DFT results

formula & symmetry & theory & V/N [Å^3/atom] & measured \\
\hline
trigonal AlMoReO$_{8}$ & P3m1 & DFT-LDA & 14.0 & - \\
orthorhombic nickel disilicide & Pnnm & r²SCAN & 13.5 & NiSi2 (Fm-3m): volume 13.17 Å³/atom (diffraction) \\
tetragonal RbNa$_{2}$VO$_{4}$ & I$\bar{4}$2m & r²SCAN & 15.6 & - \\
orthorhombic K$_{2}$ZnS$_{2}$ & Ibam & r²SCAN & 26.2 & - \\
Ca4OF6 & P42/nmc & r²SCAN & 14.4 & - \\
rhombohedral zirconium monobromide & R$\bar{3}$m & optB86b-vdW & 24.9 & volume 24.86 Å³/atom (diffraction) \\
orthorhombic SmTc$_{2}$B$_{2}$ & Fddd & r²SCAN & 15.1 & - \\
orthorhombic RuAl$_{6}$ & Cmcm & r²SCAN & 15.5 & - \\
Cu3 Dy1 O6 Sr2 & P4/mmm & r²SCAN & 13.7 & - \\
CsCdP3O9 & Pnma & r²SCAN & 16.4 & volume 16.21 Å³/atom (diffraction) \\
cubic Ba$_{2}$BiInO$_{6}$ & Fm$\bar{3}$m & r²SCAN & 15.2 & - \\
BaY2NiO5 & P4/mbm & r²SCAN & 13.1 & BaY2NiO5 (Immm): volume 13.63 Å³/atom (294 K, diffraction) \\
tetragonal KIr$_{2}$B$_{2}$H & I4mm & r²SCAN & 14.9 & - \\
orthorhombic hafnium nitride bromide & Pmmn & r2SCAN+rVV10 & 21.0 & volume 21.12 Å³/atom (diffraction) \\
orthorhombic MgInBr$_{3}$ & Pnma & HSE & 30.5 & volume 28.69 Å³/atom (diffraction) \\
monoclinic UTaO$_{5}$F & P2$_{1}$/c & r2SCAN+rVV10 & 14.8 & - \\
orthorhombic Pu$_{3}$Mg$_{4}$Ni$_{4}$ & Immm & r²SCAN & 20.2 & - \\
Ba2Pt2BBr2 & I4/mmm & r²SCAN & 26.1 & - \\
monoclinic Zn$_{3}$AsI$_{3}$ & Pm & r²SCAN & 31.2 & - \\
Rh2S3 & Pbcn & r²SCAN & 15.8 & volume 15.54 Å³/atom (diffraction) \\
LuMgIn & P-62m & GGA-PBE & 24.6 & - \\
K4Li2BiSb & Pmma & HSE06+D3 & 33.3 & - \\
NaBa3SbO6 & R-3c & r²SCAN & 16.6 & - \\
La2HfTe5 & C2/m & r2SCAN+rVV10 & 31.7 & - \\